DFT results

HSE06 with spin-orbit coupling predicts that Sb2Te2Se [P-3m1] has a HSE06+SOC band gap of 0.17 eV, a HSE06 spin-splitting energy ΔE at the VBM of 0.000 meV, a Rashba parameter at the valence band maximum (HSE06) of 0.00 eV Å, a HSE06 spin-splitting energy ΔE at the CBM of 0.000 meV, a Rashba parameter at the conduction band minimum (HSE06) of 0.00 eV Å and a valley splitting at the valence band maximum (HSE06) of 0.000 meV. As measured, Sb2Te2Se (R-3m) has a band gap of 0.34 eV (296 K, optical transmission).
HSE06 with spin-orbit coupling predicts that chalcopyrite silver indium telluride has a HSE06+SOC band gap of 0.86 eV, a split-off energy Δ_0 at the valence-band maximum in HSE06 of 0.793 eV, a HSE06 spin-splitting energy ΔE at the VBM of 3 meV, a Rashba parameter at the valence band maximum (HSE06) of 0.23 eV Å, a uniaxial share of the spin texture around the valence band maximum, calculated with HSE06 of 50 % and a HSE06 overall share of valence-band-edge spins along a single axis of 50 %. As measured, AgInTe2 (I-42d) has a band gap of 1.0 eV.
HSE06 with spin-orbit coupling predicts that ThTe2Se [P21/m] has a HSE06+SOC band gap of 0.82 eV, a HSE06 spin-splitting energy ΔE at the VBM of 0.000 meV, a Rashba parameter at the valence band maximum (HSE06) of 0.00 eV Å, a HSE06 spin-splitting energy ΔE at the CBM of 0.000 meV, a Rashba parameter at the conduction band minimum (HSE06) of 0.00 eV Å and a valley splitting at the valence band maximum (HSE06) of 0.000 meV.
HSE06 with spin-orbit coupling predicts that TlAuS2 [P4/mbm] has a HSE06+SOC band gap of 0.52 eV, a HSE06 spin-splitting energy ΔE at the VBM of 0.000 meV, a Rashba parameter at the valence band maximum (HSE06) of 0.00 eV Å, a HSE06 spin-splitting energy ΔE at the CBM of 0.000 meV, a Rashba parameter at the conduction band minimum (HSE06) of 0.00 eV Å and a valley splitting at the valence band maximum (HSE06) of 0.000 meV.